Calculated properties

Q: What does r²SCAN give for La6Ru3Bi [P21/m]?
A: The volume is 30.1 Å³ per atom.

Task: estimate the r²SCAN result for orthorhombic Nb₃W₂Mo₃ [Immm].
Answer: volume 16.5 Å³ per atom

Task: estimate the r²SCAN result for Mg4ZrNb3N8 [R-3m].
Answer: volume 10.7 Å³ per atom

Q: What does r²SCAN+rVV10 give for triclinic BC₂₀BrF₁₄ [P-1]?
A: The volume is 12.4 Å³ per atom.
Experiment gives it a volume of 13.07 Å³/atom (173 K, diffraction).

Q: What does r²SCAN give for PdAuZn2 [P4/mmm]?
A: The volume is 14.8 Å³ per atom.

Task: estimate the r²SCAN result for Ba3Pd2ThO9 [P-3m1].
Answer: volume 14.7 Å³ per atom

Q: What does r²SCAN give for monoclinic Y₆As₂PSe₃ [C2/m]?
A: The volume is 24.1 Å³ per atom.

Task: estimate the r²SCAN+rVV10 result for monoclinic ZrBr₂Cl₂ [P2/c].
Answer: volume 29.8 Å³ per atom

Q: What does r²SCAN+rVV10 give for monoclinic Cs₂Tl₂SnBr₆ [C2/m]?
A: The volume is 39.8 Å³ per atom.

Task: estimate the r²SCAN+rVV10 result for tetragonal Hg₃CdSe₄ [I-42m].
Answer: volume 28.9 Å³ per atom

Task: estimate the r²SCAN+rVV10 result for monoclinic TlAgZrTe₃ [P2₁/m].
Answer: volume 29.8 Å³ per atom

Task: estimate the r²SCAN result for tetragonal Ba₂CuO₂Se [P4/mmm].
Answer: volume 20.1 Å³ per atom

Q: What does r²SCAN+U give for orthorhombic V₃BO₆ [Pnma]?
A: The volume is 9.7 Å³ per atom.

Q: What does r²SCAN give for MgZrCu4 [F-43m]?
A: The volume is 14.3 Å³ per atom.

Q: What does r²SCAN give for tetragonal CaCu₄As₂ [P4₂/mnm]?
A: The volume is 15.5 Å³ per atom.

Task: estimate the r²SCAN result for orthorhombic Eu₃SiO₆ [Cmc2₁].
Answer: volume 14.3 Å³ per atom